{"formula": "CdAu3", "sg": "Pm-3m", "xc": "DFT (r2SCAN)", "volume [Å³/atom]": 18.1, "observed": "CdAu3 (P4/mmm): volume 17.46 Å³/atom (diffraction)"}